Simulation summary

Q: What does PBEsol give for a slab cut parallel to the (110) plane of magnesium scandium manganese sulfide (Mg₂Sc₂MnS₆) (about 10 Å thick (on the ordered crystal's own axes), with O for the outermost S)?
A: The magnetic moment is 0.45 μ_B/atom.

Task: estimate the PBEsol result for barium osmium fluoride (BaOsF₆) (R3̄m, no. 166).
Answer: magnetic moment 0.25 μ_B/atom

Task: estimate the HISS result for intermetallic LaTa₂Fe₃ (110) (P4/mmm, no. 123) (4.3 Å film).
Answer: magnetic moment 0.63 μ_B/atom

Q: What does PBEsol give for the (100) surface of VCrFe (P4/nmm) (7.1 Å film) (remark: doubtful)?
A: The magnetic moment is 0.72 μ_B/atom.

Q: What does rSCAN give for FeO (Fm-3m)?
A: The magnetic moment is 2.00 μ_B/atom.

Q: What does r2SCAN give for a slab cut parallel to the (0001) plane of intermetallic Sc₄Pd₂Ag (about 15 Å thick (on the ordered crystal's own axes), with Er for the outermost Sc)?
A: The magnetic moment is 0.40 μ_B/atom.

Task: estimate the r2SCAN result for intermetallic Mg₄Co (C2/c, no. 15).
Answer: magnetic moment 0.27 μ_B/atom

Task: estimate the rVV10 result for UPTe (I4/mmm, no. 139).
Answer: magnetic moment 0.52 μ_B/atom
Measurements on UPTe (I4/mmm) find a saturation moment per atom of 0.4567 μB (5 K, spontaneous moment from easy-axis magnetisation).